formula; symmetry; case; functional; result; lab value
Al1 In1 P1 Sb1; P3m1, #156; biaxial ε_∥ = -1%, (11-20) plane; r2SCAN; average DOS within approximately ±0.2 eV of the Fermi level 0.035 states/eV per atom; -
Mg3GaAlO6; R3m; +1.5% uniaxial strain along [0001]; r2SCAN+rVV10; theoretical lowest direct bandgap 3.795 eV; -
Au3 Cu3 Sn2; Amm2, #38; uniaxial strain ε = +3% along [100]; PET-OMat-S (machine-learned potential); atomic volume 18 A^3/atom; -
Ni3Pb2S2; R-3m; -1.5% biaxial strain in the (0001) plane; r2SCAN; atomic volume 17 A^3/atom; unstrained Ni3Pb2S2 (R-3m): volume 17.51 Å³/atom (diffraction)